{"compound": "Rh", "experiment": "bulk modulus 270 GPa (fcc)", "method": "PBE+rVV10L", "compression modulus [GPa]": 270}
{"compound": "MgZr2N3I", "space_group": "P4/mmm", "method": "PET-OMAD-S (machine-learned potential)", "compression modulus [GPa]": 110}
{"compound": "HfNbO4", "space_group": "I4_1md", "method": "SevenNet-l3i5 (machine-learned potential)", "compression modulus [GPa]": 213}
{"compound": "Sc3In2N5", "space_group": "I4/mmm", "method": "r2SCAN", "compression modulus [GPa]": 201}
{"compound": "Ni2MgGe", "space_group": "Fm-3m", "method": "PBEsol", "compression modulus [GPa]": 144}
{"compound": "In2AlP3", "space_group": "P3m1", "method": "PBEsol", "compression modulus [GPa]": 72}
{"compound": "Fe5Co3Pt2", "space_group": "P4/mmm", "method": "PET-OMat-S (machine-learned potential)", "compression modulus [GPa]": 191}
{"compound": "Al6PAs5", "space_group": "P3m1", "method": "MACE-MPA-0 (machine-learned potential)", "compression modulus [GPa]": 86}
{"compound": "Cd2Zn3S3Se2", "space_group": "R3m", "method": "Stillinger-Weber (force field)", "compression modulus [GPa]": 71}
{"compound": "SiGe", "space_group": "Pmma", "method": "GFN1-xTB (tight binding)", "compression modulus [GPa]": 77}
{"compound": "Ba2ZrSnO6", "space_group": "P4/mmm", "method": "MACE-MPA-0+D3(BJ) (machine-learned potential)", "compression modulus [GPa]": 144}
{"compound": "beta-InSe", "space_group": "P63/mmc", "experiment": "InSe (3-layer polytype, R3m): bulk modulus 24 GPa (single crystal, single-crystal X-ray diffraction under pressure)", "method": "rev-vdW-DF2", "compression modulus [GPa]": 26}
{"compound": "YAlN2", "space_group": "R3m", "method": "PET-OMAD-S (machine-learned potential)", "compression modulus [GPa]": 133}
{"compound": "NaCl-type SnSe", "experiment": "SnSe (GeS-type orthorhombic (Phase I), Pnma): bulk modulus 39.8 GPa (powder, 300 K, EOS fit to synchrotron XRD P-V data)", "method": "AM05", "compression modulus [GPa]": 54}
{"compound": "CuPt-ordered Ga2PAs", "space_group": "R3m", "system": "on the lattice of Al2PAs", "method": "PBEsol", "compression modulus [GPa]": 72}
{"compound": "TiSnS4", "space_group": "Imma", "method": "PET-OMAD-S (machine-learned potential)", "compression modulus [GPa]": 42}
{"compound": "RhPtO4", "space_group": "Cmmm", "method": "SevenNet-0 (machine-learned potential)", "compression modulus [GPa]": 229}
{"compound": "NbAs2", "space_group": "I4/mmm", "method": "MACE-MPA-0 (machine-learned potential)", "compression modulus [GPa]": 171}
{"compound": "Mn6SSe4Te", "space_group": "P3m1", "method": "PET-OMat-S (machine-learned potential)", "compression modulus [GPa]": 44}
{"compound": "LiTi2Te4", "space_group": "Fd-3m", "method": "MACE-MPA-0 (machine-learned potential)", "compression modulus [GPa]": 42}
{"compound": "CdHgZn2S4", "space_group": "P1", "system": "P1 order with 58% unlike pairs", "method": "Stillinger-Weber (force field)", "compression modulus [GPa]": 75}
{"compound": "CuGaI4", "space_group": "P2/m", "method": "PBE+D3(BJ)", "compression modulus [GPa]": 22}
{"compound": "LiCdF3", "space_group": "Pm-3m", "method": "PBEsol", "compression modulus [GPa]": 64}
{"compound": "B2 RhAl", "space_group": "Pm-3m", "method": "r2SCAN", "compression modulus [GPa]": 217}